DFT results

Q: What does r2SCAN give for Y3Sc4N7 in R-3m (R-3m order with 14% unlike pairs)?
A: The formation energy is -2.04 eV per atom.

Task: estimate the PBE result for ω-titanium (external pressure of 4 GPa) (remark: doubtful: the average over energy may be far from the value at the Fermi level itself, and can even change the other way).
Answer: density of states within about 0.2 eV of the Fermi level 0.956 states/eV per atom

Q: What does AM05 give for tetragonal In2Pt8Se in P4/mmm, #123?
A: The theoretical band gap is 0.00 eV.

Q: What does MACE-MPA-0 (machine-learned potential) give for stannite-type copper manganese tin sulfide (+1.5% [100] uniaxial strain, lateral dimensions fixed)?
A: The energy relative to the unstrained cell is 1.128 meV/atom and the uniaxial stress, positive in tension is 1.163 GPa.

Task: estimate the Stillinger-Weber (force field) result for trigonal ordered Cd0.25Hg0.25Zn0.5S in P3m1, #156 (external pressure of 8 GPa).
Answer: volume 20.4 Å³ per atom

Q: What does WC give for BAlN2 in P-6m2?
A: The theoretical band gap is 2.69 eV.

Task: estimate the r2SCAN result for MoP in P63/mmc (-3% uniaxial strain along [1-100]).
Answer: energy relative to the unstrained cell 12.38 meV/atom and uniaxial stress, positive in tension -9.158 GPa

Q: What does PBE give for karrooite (magnesium dititanate) in Cmcm, #63 (+1% biaxial strain parallel to (001))?
A: The longest distance from Ti to its first shell of neighbours is 2.218 Å and the strain normal to the (001) plane is -0.748 %.

Q: What does Tersoff (force field) give for trigonal GeSi5 in P3m1, #156 (external pressure of 3 GPa)?
A: The lowest optical phonon at the zone centre (negative if imaginary) is 63.61 cm⁻¹.

Q: What does PBEsol give for BAs in P63/mmc?
A: The density is 5.846 g/cm³, the mean distance to the nearest neighbour is 2.302 Å, the lattice constant a is 3.206 Å, the lattice constant c is 5.472 Å and the shortest distance from B to another atom is 2.302 Å.
In experiments on BAs (zincblende, F-43m), the density is 5.22 g/cm³ (300 K).

Task: estimate the PBE result for orthorhombic InAu2 in Amm2, #38.
Answer: longest distance from Au to its first shell of neighbours 3.371 Å

Task: estimate the revPBE result for Mg3Hg3S5Se in P3m1.
Answer: mean electron effective mass 0.10 electron masses

Q: What does r2SCAN+D3(BJ) give for Cd2BeSe3 in P3m1?
A: The mean electron effective mass is 0.14 electron masses.

Q: What does PBE give for orthorhombic MnMgF4 in Cmmm, #65?
A: The theoretical band gap is 2.26 eV.

Q: What does PW91 give for tetragonal WHfO5 in I4mm, #107 (external pressure of 3 GPa)?
A: The theoretical smallest direct gap is 1.608 eV.

Q: What does GW (G0W0@PBE) give for trigonal ordered WS1.5Se0.5 in P3m1, #156 (biaxially strained by +1% in the (0001) plane, cell otherwise fixed) (remark: doubtful)?
A: The theoretical band gap is 1.25 eV.

Q: What does revPBE give for orthorhombic Si4CGe3 in Amm2, #38 (uniaxially strained by +0.5% along [010])?
A: The density of states within about 0.2 eV of the Fermi level is 0.114 states/eV per atom.

Task: estimate the PBE result for Sn3Ge in P-4m2 (-0.8% biaxial strain in the (001) plane).
Answer: volume 33.1 Å³ per atom

Task: estimate the PBE result for orthorhombic AuCoGe2 in Pmn21, #31.
Answer: lattice constant a 3.641 Å, lattice constant b 5.736 Å, lattice constant c 6.147 Å, density 10.38 g/cm³, mean distance to the nearest neighbour 2.448 Å and shortest distance from Au to its first shell of neighbours 2.480 Å

Q: What does PBE+U give for tetragonal TaCrCuO4 in P4122, #91?
A: The largest spin moment on one atom is 3.750 μB.

Q: What does r2SCAN give for WS3 in P6/mmm?
A: The density of states within about 0.4 eV of the Fermi level is 0.504 states/eV per atom.

Q: What does r2SCAN give for cubic SnAu in Pm-3m, #221?
A: The volume is 21.7 Å³ per atom.
As measured, SnAu (P63/mmc) has a volume of 22.35 Å³/atom (diffraction).

Q: What does PBE give for LiAg3O2 in R-3m?
A: The lowest optical phonon at the zone centre (negative if imaginary) is 66.34 cm⁻¹.

Task: estimate the PET-MAD-S 1.6 (machine-learned potential) result for tetragonal InAl5N6 in P4/mmm, #123.
Answer: shear modulus (Hill average) 167.0 GPa, Young's modulus (Hill average) 407.0 GPa, elastic constant C11 534.4 GPa, elastic constant C12 44.77 GPa, elastic constant C13 165.3 GPa and elastic constant C33 355.7 GPa